Calculations on Sr3Cu2Fe2O5S2 (space group I4/mmm) (-2% biaxial strain in the (001) plane) with DFT (PBEsol) yield a total magnetic moment per atom of 0.50 μ_B/atom.
With hybrid DFT (HSE06), we obtain for BaFeO8S2 (space group No. 164) (+1.5% [0001] uniaxial strain, lateral dimensions fixed) a total magnetic moment per atom of 0.33 μ_B/atom.
Calculations on CuMg3O4 (space group No. 65) with WC yield a total magnetic moment per atom of 0.12 μ_B/atom.
Measurements on unstrained Fe3Ge (hexagonal DO19, P63/mmc) find a saturation moment per atom of 1.637 μB (5 K, VSM magnetometry). Calculations on D019 Fe3Ge (space group P63/mmc) (+2.4% uniaxial strain along [0001]) with DFT (PBEsol) yield a total magnetic moment per atom of 1.57 μ_B/atom.